We ran r²SCAN on MgTe (F-43m) and found that its calculated E_gap is 3.1 eV. Measurements on it find a band gap of 3.6 eV. When LaSiTe3 (P21/c) is calculated with HSE06, the calculated E_gap is 2.1 eV. When antifluorite dilithium oxide is calculated with r²SCAN, the calculated E_gap is 5.8 eV. Experiment gives Li2O (Fm-3m) a band gap of 8.0 eV (single crystal). When CdPo (cadmium polonide) (F-43m) is calculated with HSE06, the calculated E_gap is 0.1 eV.